Simulation summary

Crystal; Space group; System; Functional; Remark; Result; experimental value
Ba2AgAs; R-3m; -; DFT-r2SCAN; -; computed band gap Eg 0.88 eV; -
NaCuS; F-43m; -; PBEsol+D3(BJ); -; formation energy per atom -0.48 eV atom⁻¹; -
SnGeSe4; C2/m; -1.5% biaxial strain in the (100) plane; BEEF-vdW; -; "E_strain 4.531 meV/atom; average in-plane normal stress (+ tensile, − compressive) -1.794 GPa"; -
Cr2Mn3Al; P4/mmm; +3% biaxial strain in the (001) plane; DFT-r2SCAN; -; cell volume per atom 11.7 Å³ per atom; -
In3AlAs3Sb; Pm; -; DFT-PBEsol; -; formation energy per atom -0.18 eV atom⁻¹; -
MoRu3Ge2; P4/mmm; -; HSE12s; -; "DOS near EF (about ±0.2 eV) 0.375 states/eV per atom; VRH shear modulus G 99.21 GPa; aggregate Young's modulus Y (VRH) 267.0 GPa; elastic modulus C11 505.4 GPa; elastic modulus C12 144.3 GPa; elastic modulus C13 211.1 GPa"; -
NaYSeTe; R3m; -; MS2; -; computed band gap Eg 1.52 eV; -
2H-indium(III) arsenide; -; +2% uniaxial strain along [11-20]; DFT (LDA); without LO-TO splitting; top zone-centre optical mode 214 cm-1; InAs (P63mc): highest zone-centre phonon = 217.2 cm⁻¹ (nanostructure, 78 K, Raman scattering)